First-principles data

AM05 run on B1 calcium selenide finished: m_e* = 0.38 m0
PBE+D4 run on MgZn2Se3 (space group I-4m2) finished: m_e* = 0.12 m0
PBEsol run on antifluorite sodium selenide finished: m_e* = 0.23 m0
BLYP run on cubic boron nitride, under biaxial strain of +1% in the (001) plane finished: m_e* = 0.41 m0
PBEsol run on InGaN2 (space group No. 166) finished: m_e* = 0.28 m0
WC run on InAl2P2As (space group P3m1) finished: m_e* = 0.34 m0
GLLB-SC run on wurtzite beryllium telluride finished: m_e* = 0.35 m0
PBEsol run on B4 zinc oxide, +1.6% (0001) biaxial strain, out-of-plane dimension fixed finished: m_e* = 0.12 m0 [experimental value: unstrained ZnO (P63mc): electron mass = 0.28 m_e (density-of-states)]
PBEsol run on cadmium metaphosphate (space group No. 162), in the CdAs2O6 lattice finished: m_e* = 0.28 m0
PBEsol run on antifluorite Rb2Se (space group Fm-3m), at 2 GPa finished: m_e* = 0.31 m0
r2SCAN run on BeZnS2 (space group No. 115), -0.5% [100] uniaxial strain finished: m_e* = 0.41 m0
PBE run on dolomite (CaMgC2O6), under biaxial strain of -1% in the (0001) plane (remark: doubtful) finished: m_e* = 1.87 m0
PBEsol run on wurtzite boron phosphide, under biaxial strain of +0.8% in the (11-20) plane finished: m_e* = 0.34 m0 [experimental value: unstrained BP (zincblende, F-43m): electron mass = 0.67 m_e (300 K)]
PBEsol run on B1 barium sulfide, +1.5% (111) biaxial strain, out-of-plane dimension fixed finished: m_e* = 0.43 m0
LDA run on KYSe2 (space group No. 166) finished: m_e* = 0.47 m0
GLLB-SC run on antifluorite sodium telluride, -2.4% (001) biaxial strain, out-of-plane dimension fixed finished: m_e* = 0.27 m0
GLLB-SC run on calcium fluoride (space group No. 225) finished: m_e* = 0.62 m0
revPBE run on cubic diamond (carbon) finished: m_e* = 0.40 m0 [experimental value: electron mass = 0.386 m_e (diamond, single crystal, conductivity, time-resolved cyclotron resonance)]
SCAN run on YScIn2N4 (space group No. 99) finished: m_e* = 0.35 m0
PBEsol+D3 run on GaBP2 (space group P3m1) (remark: doubtful: the gap is so narrow that the bands may be inverted) finished: m_e* = 0.32 m0
r2SCAN run on Mg3ZnO4 (space group No. 221), under biaxial strain of -3% in the (001) plane finished: m_e* = 0.31 m0
mBJ run on wurtzite zinc sulphide, at 10 gigapascals finished: m_e* = 0.28 m0 [experimental value: ZnS (P63mc) at ambient pressure: electron mass = 0.28 m_e (experimental value quoted from Madelung's 1992 compilation)]
PBE run on MgZn2S2Te (space group No. 156), in the CdZn2S2Te lattice finished: m_e* = 0.14 m0
PBEsol run on KRhO2 (space group R-3m) finished: m_e* = 1.01 m0
GFN1-xTB (tight binding) run on beta-silicon carbide finished: m_e* = 0.43 m0 [experimental value: electron mass = 0.32 m_e (3C, conductivity)]
PBEsol run on Sr4Cl7F (space group No. 215) finished: m_e* = 0.42 m0
GFN1-xTB (tight binding) run on cubic boron arsenide, under biaxial strain of -1.5% in the (001) plane finished: m_e* = 0.35 m0
mBJ run on M'-yttrium tantalate finished: m_e* = 1.96 m0
PBEsol run on NaCl-type lithium iodide, under biaxial strain of -0.75% in the (001) plane (remark: doubtful) finished: m_e* = 0.56 m0
PBEsol run on cubic boron antimonide finished: m_e* = 0.34 m0
LDA run on chalcopyrite lithium gallium telluride, at 2 gigapascals finished: m_e* = 0.42 m0
PBE run on NaNCO (space group No. 160) finished: m_e* = 0.66 m0